compound & space group & system & method & result & expt. \\
\hline
CaLa2Zn6 & P6/mmm & +1.5% uniaxial strain along [0001] & DFT (r2SCAN) & density of states within about 0.2 eV of the Fermi level 0.732 states/eV per atom; energy relative to the unstrained cell 0.684 meV/atom; uniaxial stress, positive in tension 0.663 GPa & - \\
BaCaHgP2 & Cmc2_1, orthorhombic & - & hybrid DFT (HSE06) & calculated band gap 1.18 eV & - \\
C$_4$Cl$_6$Ge$_2$O$_4$Ru & #14 & - & rVV10 & volume 21.4 Å³ per atom & volume 22.58 Å³/atom (diffraction) \\
K2SnAs2 & Ibam & -1.6% uniaxial strain along [010] & hybrid DFT (HSE06) & calculated smallest direct gap 1.786 eV; energy relative to the unstrained cell 0.716 meV/atom; uniaxial stress, positive in tension -0.409 GPa & - \\
HfTaSTe3 & P3m1 & - & rVV10 & calculated band gap 0.00 eV & - \\
Al$_2$CoCuMo$_2$Pt$_2$ & #115 & on the lattice of Ti2CoPt2CuAl2 & DFT (r2SCAN) & net magnetic moment 0.70 μB per atom & - \\
SnPbMg2Se2Te2 & P3m1 & - & SCAN & onset of strong absorption (10 per μm) 2.246 eV; reflectance at 589 nm 33.63 %; refractive index at 589 nm 3.746; extinction coefficient at 589 nm 0.225; refractive index at 193 nm 1.623; extinction coefficient at 193 nm 1.570 & - \\
ordered Sb$_2$S$_{1.5}$Se$_{1.5}$ & - & 2D form, +4% biaxial strain in its plane & HSE06@PBE & calculated smallest direct gap 1.685 eV & - \\
Bi$_2$HfSb & #36 & - & MACE-MPA-0 (machine-learned potential) & formation energy -0.16 eV per atom & - \\
InMnPt$_6$ & #123 & - & DFT-PBEsol & density of states within about 0.2 eV of the Fermi level 0.769 states/eV per atom; spin polarisation near the Fermi level 15.00 %; largest spin moment on one atom 3.624 μB; orbital moment of the most magnetic element 0.034 μB & - \\
Cu$_2$HgSSe$_3$Sn & #8 & -1.5% uniaxial strain along [001], other dimensions held & DFT-PBEsol & energy relative to the unstrained cell 1.785 meV/atom; uniaxial stress, positive in tension -1.518 GPa & - \\
YAgSe2 & P-421m & - & DFT (r2SCAN) & mean electron effective mass 0.38 electron masses & - \\
MnNPb$_2$Sb & #123 & on the lattice of Pb2CaNSb & vdW-DF-C09 & calculated band gap 0.00 eV & - \\
ordered Mg$_{0.5}$Zn$_{0.5}$CN$_2$ & #166 & - & DFT (r2SCAN) & mean electron effective mass 0.84 electron masses & - \\
NY$_5$ & #166 & -0.75% uniaxial strain along [1-100] & PET-OMAD-S (machine-learned potential) & energy relative to the unstrained cell 0.409 meV/atom; uniaxial stress, positive in tension -0.695 GPa & - \\
Pt10InPb & Pmmm & - & PET-MAD-S 1.6 (machine-learned potential) & lowest optical phonon at the zone centre (negative if imaginary) 36.09 cm⁻¹ & - \\